Simulation summary

crystal	space group	theory	volume per atom [Å^3/atom]	measured
Na7Fe3O10	C2/m	r²SCAN+U	10.8	-
KB2PO6	Cc	r²SCAN	10.6	-
Ca2Fe2O5	Pmc2_1	r²SCAN+U+rVV10	12.6	Ca2Fe2O5 (Pnma): volume = 12.40 Å³/atom (diffraction)
Mn4Ni3Sb4	P-43m	PBE	18.2	-
CdF2	P-62m	HSE06	12.0	CdF2 (Fm-3m): volume = 13.03 Å³/atom (diffraction)
Fe3Pd	P4/mmm	r²SCAN	12.9	Fe3Pd (Pm-3m): volume = 13.91 Å³/atom (diffraction)
Y2B3C5	Amm2	PBE	10.1	-
Cr3VO8	Immm	r²SCAN+U	9.6	-
CaRu4O8	I4/m	r²SCAN	10.5	-
KFe2InO5	C2/c	r²SCAN+U	13.3	-
LiAuS	Fddd	r²SCAN	19.1	volume = 18.69 Å³/atom (153 K, diffraction)
RhIrCu2Zn4	P4/mmm	r²SCAN	13.0	-
TiBr3	R-3c	r²SCAN+rVV10	26.2	TiBr3 (R-3): volume = 28.21 Å³/atom (diffraction)
CsTaO2Br2	P-62m	r²SCAN+rVV10	24.8	-
La2NiCoO6	R-3	HSE06	11.3	-
Cs2NaIrO4	I4/mmm	r²SCAN	20.2	-